Simulation summary

rSCAN predicts that a 2D sheet of Te2W has a WF of 4.57 eV.
PBE+D3 predicts that the Si_In defect (site 4 of 8) in In8S2Se3Te3 (space group P3m1) (12.5% Si substitution) (remark: doubtful) has a net μ_spin per cell of 0.185 Bohr magnetons and a largest single-site spin moment (m_max) of 0.044 Bohr magnetons.
DFT-PBEsol gives Ca2Cu(010) surface (space group Pnma) (d_slab = 6.2 Å) an average nearest-neighbor distance of 2.765 angstrom, a slab thickness d between the centres of the outermost atoms of 4.229 angstrom and a minimum distance between any two atoms of 2.443 angstrom.
DFT-r2SCAN predicts that the (100) surface of SnGeO4 (space group Pmn21) (9.3 Å film) has an ionization potential of 7.03 eV.
LAK gives the Sn_Bi defect in a sheet of BiSbTe3 (1 in every 4 substituted) a WF of 5.06 eV.
MACE-MPA-0 (machine-learned potential) predicts that AgAlO2 (space group P63/mmc) has a volume per atom of 11.5 Å³/atom. Measurements on it find a volume of 11.09 Å³/atom (diffraction).
DFT-PBEsol gives the neutral V_Al defect in γ-AlLiO2 (simulation box of 32 atoms) an average outward breathing displacement of the defect's nearest neighbours of 0.173 angstrom and a maximum displacement of a host atom from its unrelaxed position of 0.313 angstrom.
DFT-PBE predicts that the Ge_Al defect (next to 3 P and 1 Sb) in Al2In4P3Sb3 (space group Cm) (16.7% Ge substitution) has a calculated energy of the lowest unoccupied state relative to the highest occupied state of 0.000 eV.
HSEsol gives ordered Sn0.5Ge0.25Si0.25(11-20) surface (space group R3m) (4.3 Å film with H-terminated surfaces) an ionization potential of 5.36 eV.
DFT-PBE gives the neutral Ti_Cu defect in CuNiTi (space group I4mm) (simulation box of 27 atoms) an electronic DOS in a window of about ±0.4 eV centered on the Fermi energy of 0.764 states/eV per atom.
PW91 predicts that a neutral Hf vacancy in HfZr2TiN2 (space group Amm2) (24-atom cell, from the pure elements) (remark: doubtful: it includes the strain energy of another functional's geometry) has a defect formation enthalpy ΔH_f of 3.23 eV.
DFT-PBEsol predicts that the neutral V_N defect (site 4 of 6) in AlGa5N6 (space group P3m1) (48-atom supercell, elemental reference states) (remark: doubtful) has a defect formation enthalpy ΔH_f of 3.67 eV.
DFT-PBE predicts that the Sn_Al defect in calcite-type AlBO3 (space group R-3c) (1 in every 8 substituted) has a net μ_spin per cell of 0.997 Bohr magnetons.
DFT-r2SCAN predicts that Cd12S10SeTe (space group P1) has an electron band mass of 0.14 mₑ.
PW91 gives AsIn3P2 (space group P3m1) (remark: doubtful: it includes the strain energy of another functional's geometry) a formation energy from the elements of -0.25 eV per atom.
HSE03 predicts that a (11-20) surface slab of CdS (roughly 8 Å in thickness, outermost S sites occupied by Te) has an ionization potential of 6.09 eV.